N12 predicts that ZnB2GeN4 [I-42m] has a mean atomic volume of 8 Å3/atom.
HSE06+D3 predicts that C4H12Ag2N4O8Pt [P21/c] (at 0.5 GPa) has a mean atomic volume of 10 Å3/atom. Experimentally, C4H12Ag2N4O8Pt (P21/c) at ambient pressure has a volume of 10.39 Å³/atom (120 K, diffraction).
r²SCAN+rVV10 predicts that Al3B5N5P3 [P3m1, trigonal] has a mean atomic volume of 11 Å3/atom.
MACE-MPA-0 (machine-learned potential) gives LuO4Sb [P21/c, monoclinic] a mean atomic volume of 12 Å3/atom.
r²SCAN predicts that Hf2Cr [C2/m] has a mean atomic volume of 18 Å3/atom.
r²SCAN predicts that SrSn2Se3 [Immm] (+1.2% uniaxial strain along [010]) has a mean atomic volume of 29 Å3/atom.
SOGGA predicts that As2Ta [C2/m, monoclinic] (-1.5% uniaxial strain parallel to [010]) has a mean atomic volume of 17 Å3/atom.
PET-MAD-S 1.6 (machine-learned potential) gives Ta2B [I4/mcm] a mean atomic volume of 14 Å3/atom. As measured, it has a volume of 13.56 Å³/atom (diffraction).